Simulation summary

Crystal, Space group, Case, Theory, Remark, Result, experiment
MoS2 (moly disulfide), -, "nanosheet, -0.8% biaxial strain in its plane", r²SCAN, -, ionization potential 6.16 eV, -
Al2LaO6Y, No. 121, -, RPBE, -, calculated E_g^dir 3.781 eV, -
CoCuPt, No. 156, -, PBE, -, magnetic moment 0.65 μ_B/atom, -
Cd4HgSe5, P3m1, P3m1 order with 10% unlike pairs, PBEsol, -, total energy minus that of the P3m1 configuration in which 20% of pairs are unlike -0.575 meV atom⁻¹, -
InLi2O4Rh, No. 164, -, optB88-vdW, -, average volume per atom 12.8 Å³ per atom, -
AgIn3As2Se2, P-4m2, -, PET-OMAD-S (machine-learned potential), -, heat of formation -0.28 eV per atom, -
ordered MgBr1.5I0.5, No. 156, +3% uniaxial strain along [11-20], HSE06@PBE, -, calculated bandgap 3.89 eV, -
O6Pb2SnZr, No. 123, -, SevenNet-l3i5 (machine-learned potential), without LO-TO splitting, highest Γ-point phonon frequency 760 cm⁻¹, -
rock-salt GaN, Fm-3m, -, PBEsol, -, shear modulus (VRH average) 154.1 GPa; isotropic Young's modulus in the Voigt–Reuss–Hill (VRH) scheme 378.5 GPa; energy relative to wurtzite 437.1 meV atom⁻¹; VRH Poisson's ratio 0.229; longitudinal acoustic velocity (polycrystalline average) 7.696 km s⁻¹, "GaN (P63mc): shear modulus 118 GPa, Young's modulus 295 GPa (nanoindentation), Poisson's ratio 0.183 (298 K); GaN (wurtzite, P63mc): longitudinal speed of sound 8 km/s"
hexagonal GaTe, P63/mmc, -, LDA, -, compression modulus 28 GPa, GaTe (C2/m): bulk modulus 36.1 GPa (high-pressure diffraction)
In2Mn2O7, No. 227, spins alternating (001) planes, HSE06, -, magnetic moment 0.00 μ_B/atom, -
BaCaHf2O6, No. 6, -, RPBE, -, electron band mass 0.54 m_e, -
Pb4SSe3, Pmm2, -, GLLB-SC, doubtful, electron band mass 0.19 m_e, -
GaO4ScZn, No. 160, on the lattice of InGaZnO4, PBE, doubtful, hole effective mass (harmonic mean over directions) 1.241 m_e, -
Pb2ZrTiO6 (lead zirconate titanate 50/50), No. 87, -, r2SCAN+rVV10, -, heat of formation -2.67 eV per atom, -
AgO2Y, No. 187, started as P3m1, WC, -, relative energy vs. the P-6m2 polymorph 0.17 meV atom⁻¹, -
BC8 elemental silicon, -, at 1.5 GPa, WC, -, lowest ω_opt(Γ) (< 0 if imaginary) 148.2 cm⁻¹, -
VPtS4, P2/m, at 6 GPa, PBEsol, -, DOS near E_F (about ±0.2 eV) 0.433 states/eV per atom; spin polarisation in the vicinity of the Fermi level 68.64 %; largest on-site spin moment 1.059 Bohr magnetons, -
CsFLaN, No. 160, -3% uniaxial strain along [11-20], PBE+D3(BJ), -, calculated bandgap 1.70 eV, -
In2Ga3Sb5, R3m, +2% biaxial strain in the (0001) plane, SevenNet-l3i5 (machine-learned potential), -, average volume per atom 33.5 Å³ per atom, -
Ag5CuSn2, No. 6, -, PBEsol, -, d_min(Ag–first shell) 2.811 angstrom; distance from Ag to its farthest first-shell neighbor 3.016 angstrom, -
O5TiW, No. 31, -, r²SCAN, -, average volume per atom 13.2 Å³ per atom, -
ordered Cs0.5K0.5F, No. 166, at 2 GPa, PBE, -, average volume per atom 22.4 Å³ per atom, -
NbO4Ti, No. 4, -, PBE, -, avg. NN distance at the Ti site (7 neighbors) 2.076 angstrom, -